Computed values

PET-MAD-S 1.6 (machine-learned potential) run on Pb2SrBaSe4 (P2/m, monoclinic) finished: bulk modulus = 45 GPa
GGA-PBEsol run on ZrU2 (P6/mmm, hexagonal) finished: bulk modulus = 123 GPa
r²SCAN run on NaZnCoH6 (P312) finished: bulk modulus = 45 GPa
SevenNet-0 (machine-learned potential) run on Ni3Co3FeMn (C2/m, monoclinic), on the lattice of MnFePd3Ni3 finished: bulk modulus = 99 GPa
PET-OMat-S (machine-learned potential) run on PbCdAu2S3Te (Cm, monoclinic), on the lattice of Ag2CdPbS3Te (remark: doubtful: a control may not isolate what it is meant to, or may not be quite as described) finished: bulk modulus = 27 GPa
PET-OMat-S (machine-learned potential) run on Au2CuGa (P4/mmm) finished: bulk modulus = 112 GPa
MACE-MPA-0 (machine-learned potential) run on Sc3Sb2Te (P63/mmc, hexagonal) finished: bulk modulus = 63 GPa
GGA-PBEsol run on YAl2GaN4 (Cmmm) finished: bulk modulus = 216 GPa
rVV10 run on Zr4Se2TeS5 (Cm, monoclinic) finished: bulk modulus = 34 GPa
MACE-MPA-0 (machine-learned potential) run on Na3SbO4 (P-43n, cubic) finished: bulk modulus = 46 GPa
GGA-PBEsol run on ZnO2 (P42/mnm, tetragonal) finished: bulk modulus = 119 GPa; vs lab value: ZnO2 (Pa-3): bulk modulus 174 GPa (nanostructure, compression to 36 GPa at room temperature)
r²SCAN run on ZnMn (P4/mmm, tetragonal) finished: bulk modulus = 95 GPa
GGA-PBEsol run on MgSbF5 (Immm) finished: bulk modulus = 77 GPa
GGA-PBEsol run on WMg6 (Fm-3m) finished: bulk modulus = 56 GPa
GGA-PBEsol run on CdPb3Se4 (R-3m, rhombohedral) finished: bulk modulus = 58 GPa
PET-OMAD-S (machine-learned potential) run on MoSrAsO2 (P4/mmm, tetragonal) finished: bulk modulus = 140 GPa
MACE-MPA-0 (machine-learned potential) run on rock salt PbTe (Fm-3m, cubic) finished: bulk modulus = 39 GPa; vs lab value: bulk modulus 41.1 GPa (NaCl type, single crystal, 298 K, ultrasonic)
PET-OMAD-S (machine-learned potential) run on HfScSb (P4/nmm, tetragonal) finished: bulk modulus = 89 GPa
optB88-vdW run on Pt5AgSi (P4/mmm) finished: bulk modulus = 192 GPa
MEAM (force field) run on NiCoFeMn (I-4m2, tetragonal) finished: bulk modulus = 186 GPa
MACE-MPA-0+D3(BJ) (machine-learned potential) run on ZrSrP2O8 (P-3m1, trigonal) finished: bulk modulus = 69 GPa
PET-OMat-S (machine-learned potential) run on Ni12PtFe3 (P4/mmm, tetragonal) finished: bulk modulus = 182 GPa
MACE-MPA-0 (machine-learned potential) run on AlMnPd6 (P4/mmm) finished: bulk modulus = 144 GPa
SevenNet-0 (machine-learned potential) run on MgCdS2 (P-4m2), on the lattice of MgCdSe2 finished: bulk modulus = 27 GPa
PET-OMat-S (machine-learned potential) run on AlNb2MoC3 (R3m, rhombohedral) finished: bulk modulus = 222 GPa
r2SCAN+D3(BJ) run on joséite-B (Bi4Te2S), on the lattice of Sb4Te2S finished: bulk modulus = 51 GPa
PET-OMat-S (machine-learned potential) run on MnNa2S2 (Ibam, orthorhombic), on the lattice of Na2CoS2 finished: bulk modulus = 27 GPa
PET-OMat-S (machine-learned potential) run on MnMg2As2O8 (P-1, triclinic) finished: bulk modulus = 69 GPa
GGA-PBEsol run on Al5CoRh4 (P4/mmm, tetragonal) finished: bulk modulus = 208 GPa
r²SCAN run on Pt2CaSrO6 (C2/m, monoclinic) finished: bulk modulus = 164 GPa
SevenNet-l3i5 (machine-learned potential) run on Cs4KCuO2S (P4/mmm) finished: bulk modulus = 21 GPa
GGA-PBEsol run on PbAg4 (R-3m, rhombohedral) finished: bulk modulus = 85 GPa